DFT results

| Formula | Space group | System | Functional | Remark | Result | expt. |
|---|---|---|---|---|---|---|
| indium(III) antimonide | P3m1 | substitutional Te on the In site, substitution level 1/18 | HISS | doubtful | computed maximum gap around the Fermi energy 0.329 eV; computed E_LUMO − E_HOMO 0.329 eV; net spin magnetization integrated over the cell 1 Bohr magnetons | undoped InSb (F-43m): band gap 0.16 eV |
| magnesium orthogermanate | R-3 | neutral vacancy on the Mg sublattice (site 1 of 2), simulation box of 42 atoms | BEEF-vdW | - | net spin magnetization integrated over the cell 2 Bohr magnetons; largest on-site spin moment 0.496 Bohr magnetons | - |
| Mo3CrC2N2 | P3m1 | neutral vacancy on the Mo sublattice (next to 6 C), simulation box of 32 atoms | PBEsol | - | density of states within about 0.4 eV of the Fermi energy 0.319 states/eV per atom | - |
| Au3Co2Hf3 | P-62m | (10-10) surface plane, t_film = 12.0 Å | HSE06 | - | density of states within about 0.2 eV of the Fermi energy 0.402 states/eV per atom | - |
| SnAu2Cs2S4 | Fddd | neutral vacancy on the S sublattice, simulation box of 36 atoms | HSE06 | - | computed maximum gap around the Fermi energy 2.791 eV; computed E_LUMO − E_HOMO 2.791 eV | - |
| CaCu5-type lanthanum pentanickel | P6/mmm | substitutional Zn on the Ni site (6-fold site), x_Zn = 10% | PBEsol | - | unit-cell parameter a 4.973 Å; c lattice constant 3.905 Å; mean dopant–neighbour distance over the 6 closest atoms 2.439 Å; atomic volume change ΔΩ/Ω0 2.046 % | - |
| PdNi4 | C2/m | (100) surface, 7.2 Å film | LDA | - | workfunction 4.9 eV | - |
| TiNiSi-type NiMnGe | - | neutral vacancy on the Ni sublattice, simulation box of 24 atoms | HSE06 | - | density of states within about 0.4 eV of the Fermi energy 0.347 states/eV per atom; spin polarization near EF -8.97 %; net spin magnetization integrated over the cell 29.23 Bohr magnetons; largest on-site spin moment 4.103 Bohr magnetons | - |
| ordered Mg0.25Hg0.25Zn0.5Te0.75Se0.25 | P1 | - | vdW-DF2 | doubtful: it includes the strain energy of another functional's geometry | excess enthalpy over a mechanical mixture of I-4 MgHgZn2Te4 and I-4 MgHgZn2Se4 7.236 meV atom⁻¹ | - |
| Pt3Co3ReMn2V3 | P-1 | - | PBEsol+DMFT | - | largest paramagnetic-state d-shell local moment at long times 2.836 Bohr magnetons; largest instantaneous d-shell moment m_inst 3.216 Bohr magnetons | - |
| Cd5OS4 | I-4m2 | - | SevenNet-0 (machine-learned potential) | - | average volume per atom 24 Å^3/atom | - |
| InPd4Pt2 | C2/m | - | mBEEF | - | density of states within about 0.2 eV of the Fermi energy 0.903 states/eV per atom | - |
| V2Ti3C5 | C2/m | - | PET-OMAD-S (machine-learned potential) | - | incompressibility 243 GPa | - |
| NpCuPO | P4/nmm | - | HISS | - | computed energy band gap 0.0 eV | - |
| rhombohedral lanthanum aluminum oxide | R-3c | substitutional W on the Al site, substitution level 1/8 | LDA | - | net spin magnetization integrated over the cell 3.004 Bohr magnetons | - |
| In5La3 | Cmcm | - | PET-OMat-S (machine-learned potential) | - | arithmetic mean of the Voigt and Reuss shear moduli 14.83 GPa; E_VRH 40.46 GPa; Poisson's ratio (Hill) 0.364 | - |